Crystal; Space group; Case; measured; Theory; Remark; Result
Fe2PtNi; Cmmm; uniaxial strain ∥ [001]: -3%; -; PBEsol; -; "D(E) averaged from about 0.2 eV below to about 0.2 eV above EF 0.633 states/eV per atom; average Fermi velocity 4.362 10⁵ m/s; spin polarization around the Fermi energy -44.88 %; maximum spin magnetic moment on a single atom 2.773 μ_B"
HgGa2As2; Cmmm; -; -; PET-OMAD-S (machine-learned potential); -; formation energy 0.07 eV/atom
ordered Hf0.5Zr0.25Ti0.25O2; C222; +1.2% (001) biaxial strain; -; PBE; doubtful; me* 0.97 m_0
InGa3AlP5; R3m; -; -; GFN1-xTB (tight binding); -; wavenumber of the lowest-lying optical phonon at the Brillouin zone centre (negative if imaginary) 41.46 cm⁻¹
ordered LiTa0.5Nb0.5O3; Amm2; +4.5% (100) biaxial strain; -; PBE; -; V/N 15.4 Å3/atom
TlNbC2; P63mc; -; -; PBE; -; wavenumber of the lowest-lying optical phonon at the Brillouin zone centre (negative if imaginary) 31.86 cm⁻¹
TaWAl6; P-6m2; -; -; EAM (force field); -; wavenumber of the lowest-lying optical phonon at the Brillouin zone centre (negative if imaginary) -46.00 cm⁻¹
VO2; I4/mmm; +1% (100) biaxial strain; unstrained VO2 (P21/c): volume 9.79 Å³/atom (diffraction); PBEsol; -; V/N 23.1 Å3/atom
LiNbO3; Cmcm; -; LiNbO3 (R3c): volume 10.62 Å³/atom (300 K, diffraction); PBE; -; V/N 14.3 Å3/atom
BaSrHf2O6; P4/mmm; +1.5% biaxial strain in the (001) plane; -; PBEsol; -; "lattice parameter a 4.183 Å; lattice constant c 8.189 Å; calculated density 7.858 g/cm3; average nearest-neighbor distance ⟨dNN⟩ 2.236 Å; smallest first-neighbour distance of barium 2.958 Å; maximum first-shell bond length around barium 2.958 Å"
ordered Sn0.5Ge0.5O2; P21/c; -; -; SCAN; -; computed bandgap 1.47 eV
ordered Si0.125Ge0.875; P-43m; -1.5% (001) biaxial strain; -; Tersoff (force field); -; "strain energy 4.952 meV atom⁻¹; mean in-plane normal stress in the tension-positive convention -2.414 GPa"